Calculations on MgSnSe2 (space group P-3m1) (on the lattice of MgGeSe2) with HSE06 yield a theoretical Eg^dir of 0.616 eV.
Calculations on monoclinic AlGa3N3Sb (space group No. 8) with PBEsol yield a theoretical energy gap of 0.0 eV.
Calculations on BaAl2Se4 (space group Ama2) with PBEsol yield a harmonic mean of the directional hole effective masses of 0.568 m_e.
Calculations on triclinic ordered Cs0.5K0.5SbS0.5Se1.5 (space group No. 1) (-2.25% biaxial strain in the (001) plane) with HSE06 yield a theoretical Eg^dir of 2.345 eV.
With PBEsol, we obtain for Zn4SnS5 (space group I4/mmm) a N(E) within ~0.2 eV of EF of 0.180 states/eV per atom.
With HSE06, we obtain for PtS6F2 (space group C2/m) a theoretical Eg^dir of 2.942 eV.
With r²SCAN+D3(BJ), we obtain for tetragonal V2HfN (space group No. 129) (on the lattice of HfTa2N) (remark: doubtful) a magnetization M of 0.2 μB/atom.
Calculations on tetragonal WZnO4 (space group No. 88) with AM05 yield a direction-averaged optical dielectric constant of 5.066, a directionally averaged long-wavelength refractive index of 2.251 and a birefringence (ne − no) of -0.142. When WZnO4 (P2/c) is measured, the refractive index is 2.19 (single crystal, at 633 nm).
With HSE06, we obtain for tetragonal Ga6Ba (space group No. 123) a formation energy of -0.3 eV/atom.
Calculations on tetragonal BSi2As (space group No. 122) with LDA (remark: doubtful: it includes the strain energy of another functional's geometry) yield a formation energy of -0.1 eV/atom.
With HSE06, we obtain for rhombohedral ordered Hg0.4Zn0.6S0.2Te0.8 (space group No. 160) a mean atomic volume of 30 Å3/atom.
Calculations on orthorhombic FeCa2O3 (space group No. 71) with r2SCAN yield a theoretical energy gap of 0.0 eV.
Calculations on cubic Cr (space group No. 229) with PET-OMAD-S (machine-learned potential) yield a bulk modulus of 247 GPa. Experiment gives it a bulk modulus of 160.2 GPa.
Calculations on GaBNAs (space group Amm2) with r²SCAN+D3(BJ) yield a formation energy of -0.4 eV/atom.
With r2SCAN, we obtain for rhombohedral WNb4 (space group No. 166) (remark: without LO-TO splitting) a top zone-centre optical mode of 221 cm-1.
With r²SCAN+rVV10, we obtain for Ru2CoAl3 (space group P4/mmm) a N(E) within ~0.2 eV of EF of 0.611 states/eV per atom.
With r²SCAN+D3(BJ)-ATM, we obtain for monoclinic InSb3STe5 (space group No. 8) a theoretical energy gap of 0.5 eV.
Calculations on CaCu2SiP (space group I4mm) with rSCAN yield a mean atomic volume of 16 Å3/atom.
With MACE-MPA-0 (machine-learned potential), we obtain for triclinic ordered LiCdBr0.5Cl2.5 (space group No. 1) a wavenumber of the lowest-lying optical phonon at the Brillouin zone centre (negative if imaginary) of 57.24 cm-1.
With PBEsol, we obtain for rhombohedral NiPdGe2Si2 (space group No. 166) a wavenumber of the lowest-lying optical phonon at the Brillouin zone centre (negative if imaginary) of 57.79 cm-1.
With HSE06, we obtain for hexagonal SnCuZr (space group No. 187) a bulk modulus of 116 GPa.
Calculations on orthorhombic Ir9CdMg2 (space group No. 44) with HSE12 yield a mean atomic volume of 14 Å3/atom.
Calculations on Cs4Au2SbAs (space group Amm2) with r2SCAN (remark: without LO-TO splitting) yield a top zone-centre optical mode of 201 cm-1.
With EAM (force field), we obtain for tetragonal AlCoTi (space group No. 107) (remark: doubtful: it relaxed to a cell whose proportions differ from the given one's by over 8%) a Hill shear modulus of 42.61 GPa, an aggregate Young's modulus Y (VRH) of 112.6 GPa, a single-crystal elastic constant C11 of 178.9 GPa, a single-crystal elastic constant C12 of 57.78 GPa, a single-crystal elastic constant C13 of 90.47 GPa and a single-crystal elastic constant C33 of 117.6 GPa.
Calculations on tetragonal FeCrV4 (space group No. 123) with PET-OMAD-S (machine-learned potential) (remark: without LO-TO splitting) yield a top zone-centre optical mode of 325 cm-1.
Calculations on cubic PbSiO3 (space group No. 221) (-3% biaxial strain in the (001) plane) with BLYP yield a mean atomic volume of 11 Å3/atom. Measurements on unstrained PbSiO3 (P2/c) find a volume of 14.79 Å³/atom (diffraction).
With PBEsol, we obtain for orthorhombic Cu4CdSrO6 (space group No. 25) (remark: doubtful: the cell and its end members may not have kept one structure) a ΔE_mix vs. Pmmn SrCu2O3 and Pmmn CdCu2O3 of 7.560 meV/atom.
With r2SCAN, we obtain for Sc2C (space group P-3m1) (+1% biaxial strain in the (0001) plane) (remark: without LO-TO splitting) a top zone-centre optical mode of 459 cm-1.
Calculations on Rb2AgAlCl6 (space group Fm-3m) with r2SCAN (remark: without LO-TO splitting) yield a top zone-centre optical mode of 326 cm-1.
Calculations on tetragonal Al4Ta2Zr (space group No. 139) with HSE06 yield a bulk modulus of 145 GPa.
Calculations on tetragonal AgCsCl2 with HSE06 yield a theoretical energy gap of 3.7 eV. In the lab, AgCsCl2 (Cmcm) shows an optical gap of 4.17 eV (powder, UV-vis spectrum).
With PBEsol, we obtain for Be3N2 (space group P63/mmc) a formation energy of -1.1 eV/atom. As measured, it has a formation enthalpy of -136.5 kcal/mol (β, hexagonal, 298 K).